Simulation summary

## CoZn₅O₆ (P3m1), -1% biaxial strain in the (0001) plane
DFT (PBE) results
magnetic moment: 0.25 Bohr magnetons per atom

## PbCdSe₂ (R3m)
revPBE results
effective mass of electrons: 0.27 m₀

## Au₁₀InBi (C2), -1.5% biaxial strain in the (100) plane, other dimensions held
DFT (PBE) results
density of states N(E) averaged over approximately EF ± 0.4 eV: 0.285 states/eV per atom
total energy per atom referenced to zero strain: 7.078 meV atom⁻¹
avg. in-plane stress (+ = tension): -4.103 GPa

## Zr₃Cu₄Ge₂ (P6̄2m)
DFT (PBEsol) results
V/N: 15.5 Å³ per atom

## Ba₂ZrTiO₆ (P4/mmm)
HSEsol results
theoretical band gap: 3.68 eV
measured: Ba2ZrTiO6 (alloy, Pm-3m): band gap 3.3 eV (diffuse reflectance)

## CuZr (Cm), -0.75% biaxial strain in the (001) plane
DFT (PBE) results
length of lattice vector a: 6.477 Å
length of lattice vector b: 8.224 Å
c-axis lattice parameter: 5.480 Å
mass density: 7.339 g/cm3
mean NN distance: 2.654 Å
minimum first-shell distance around Zr: 2.730 Å
measured: unstrained CuZr (amorphous): density 7.3 g/cm³

## Fe₇Pt₈Pd (Cmmm)
DFT (PBEsol) results
theoretical band gap: 0.00 eV

## Sn₆Ge₃Si (R3m)
DFT (PBE) results
ΔHf: 0.10 eV per atom

## Mo₃Ag (P2/m)
PET-MAD-S 1.6 (machine-learned potential) results
wavenumber of the lowest-lying optical phonon at the Brillouin zone centre (negative if imaginary): 98.71 cm^-1

## HgZnTe₂ (R3m)
PBE0 results
theoretical band gap: 1.54 eV

## Al4TeSe2S (P3m1), on the lattice of Ga4TeSe2S
MACE-MPA-0+D3(BJ) (machine-learned potential) results
shear modulus (VRH average): 12.62 GPa
aggregate Young's modulus Y (VRH): 32.38 GPa
elastic tensor component C11: 61.34 GPa
elastic tensor component C12: 21.33 GPa
elastic tensor component C13: 17.03 GPa
elastic tensor component C33: 22.34 GPa

## TaSi₅C₃Ge₃ (P3m1)
DFT (PBE) results
V/N: 16.1 Å³ per atom